First-principles data

compound	space group	system	measured	functional	remark	result
In	I41/amd	-	In (I4/mmm): volume 26.02 Å³/atom (diffraction)	PBEsol	-	atomic volume 26.6 Å³/atom
lead aluminum tantalum oxide (Pb2AlTaO6)	P4/mmm	shear strain of +4.5% between the [001] and [110] directions	-	PBEsol	-	average distance from each atom to its closest neighbor 2.077 Å; minimum distance from Ta to its nearest neighbors 1.973 Å; largest Ta–ligand distance in the first coordination shell 1.985 Å
sodium niobium nitride (NaNbN2)	R-3m	-	-	PBEsol	doubtful: it includes the strain energy of another functional's geometry	E_f -0.92 eV/atom
tin copper oxide (SnCuO2)	P4mm	-	-	LDA	doubtful: it includes the strain energy of another functional's geometry	E_f -1.08 eV/atom
lithium manganese fluoride (LiMnF3)	Pccn	-	-	WC	-	magnetic moment per atom 1.00 μ_B/atom
sodium lutetium sulfide	R-3m	shear strain of +2.4% between the [1-100] and [11-20] directions	-	r2SCAN	without LO-TO splitting	highest-frequency Γ mode without LO–TO splitting 290 1/cm
intermetallic MnFe2Ni3	C2/m	-	-	LDA	-	magnetic moment per atom 1.33 μ_B/atom
copper niobium oxide (CuNbO3)	R-3	-	-	PBE	doubtful	hole effective mass (harmonic mean over directions) 5.000 m₀
Hg2Zn2S3Se	P3m1	-	-	RPBE	-	wavenumber of the lowest-lying optical phonon at the Brillouin zone centre (negative if imaginary) 16.30 1/cm
intermetallic Ni2Al5	I4/mmm	under uniaxial strain of +2.4% in the [110] direction	-	EAM (force field)	-	atomic volume 13.5 Å³/atom
Tl2BrI	P4/mmm	-	-	PET-MAD-S 1.6 (machine-learned potential)	-	bulk elastic modulus 20 GPa
zirconium titanium nitride (Zr3TiN2)	Imma	atomic ordering with Ima2 symmetry	-	WC	-	density of states within about 0.4 eV of the Fermi energy 0.536 states/eV per atom